First-principles data

GGA-PBEsol run on wurtzite ZnO, +1% strain applied along the [0001] axis finished: volume = 11.9 Å³/atom; vs lab value: unstrained ZnO (P63mc): volume 11.80 Å³/atom (diffraction)
LDA run on rock-salt BaTe, -1.5% strain applied along the [110] axis finished: hole mass (harmonic mean over directions) = 0.331 m_e, energy relative to the unstrained cell = 1.067 meV/atom, uniaxial stress, positive in tension = -0.562 GPa
PET-OMAD-S (machine-learned potential) run on LiF in No. 225, +1% strain applied along the [001] axis finished: volume = 8.1 Å³/atom; vs lab value: unstrained LiF (Fm-3m): volume 8.17 Å³/atom (diffraction)
GGA-PBEsol run on rhombohedral Al4C3 in R-3m finished: lowest optical phonon at the zone centre (negative if imaginary) = 167.1 cm⁻¹, mean lattice thermal conductivity at 300 K = 26.24 W/(m K), lattice thermal conductivity across the c axis at 300 K = 27.01 W/(m K), lattice thermal conductivity along the c axis at 300 K = 24.69 W/(m K), mean lattice thermal conductivity at 300 K with a single isotope of each element = 26.29 W/(m K)
optB88-vdW run on rock-salt SrS in Fm-3m finished: hole mass (harmonic mean over directions) = 0.513 m_e
LAK run on SnSi5 in I-4m2, +3% biaxial strain in the (001) plane, other dimensions held finished: energy relative to the unstrained cell = 23.61 meV/atom, mean in-plane stress, positive in tension = 5.222 GPa
r2SCAN+rVV10 run on rock-salt CaS in Fm-3m, +2% uniaxial strain along [001] finished: hole mass (harmonic mean over directions) = 0.521 m_e, energy relative to the unstrained cell = 3.723 meV/atom, uniaxial stress, positive in tension = 2.450 GPa
GGA-PBEsol run on ScAl2N3 in P-3m1 finished: calculated smallest direct gap = 2.072 eV
GGA-PBEsol run on wurtzite Si0.5Ge0.5 in No. 186, -0.8% equibiaxial strain in (0001) finished: longitudinal speed of sound in a polycrystal = 6.389 km/s, transverse speed of sound in a polycrystal = 3.801 km/s, elastic Debye temperature = 454.9 K
PET-OMAD-S (machine-learned potential) run on Li2AuSn in No. 216 finished: volume = 16.6 Å³/atom; vs lab value: volume 16.68 Å³/atom (diffraction)
HSE06@PBE run on CaZn2P2 in No. 164 finished: calculated band gap = 1.58 eV
PET-OMAD-S (machine-learned potential) run on CaNi2As2 in No. 139 (remark: without LO-TO splitting) finished: top optical phonon = 247 cm-1
PET-OMAD-S (machine-learned potential) run on ordered AlP0.5As0.5 in No. 115 finished: elastic constant C44 = 50.86 GPa, Poisson's ratio (Hill average) = 0.279, Vickers hardness (empirical estimate) = 5.869 GPa, longitudinal speed of sound in a polycrystal = 6.430 km/s, transverse speed of sound in a polycrystal = 3.559 km/s, elastic Debye temperature = 423.7 K
PBEsol on HSE06 bands with spin–orbit coupling run on ZnTe in No. 216, +2% strain applied along the [111] axis finished: electron mobility at 300 K (mean over directions) = 1383 cm²/(V s), electron mobility at 300 K (along the stress) = 1438 cm²/(V s), electron mobility at 300 K (across the stress, on average) = 1355 cm²/(V s), hole mobility at 300 K (mean over directions) = 234.1 cm²/(V s), hole mobility at 300 K (along the stress) = 102.0 cm²/(V s), hole mobility at 300 K (across the stress, on average) = 300.1 cm²/(V s); vs lab value: unstrained ZnTe (F-43m): hole mobility 100 cm²/(V s) (298 K); unstrained ZnTe (zincblende, F-43m): electron mobility 340 cm²/(V s) (300 K, intrinsic)
r²SCAN run on Ag3Sb in No. 164 finished: density of states within about 0.2 eV of the Fermi level = 0.300 states/eV per atom
PET-OMat-S (machine-learned potential) run on rhombohedral LaAlO3 in No. 167 finished: volume = 11.1 Å³/atom; vs lab value: volume 10.85 Å³/atom (diffraction)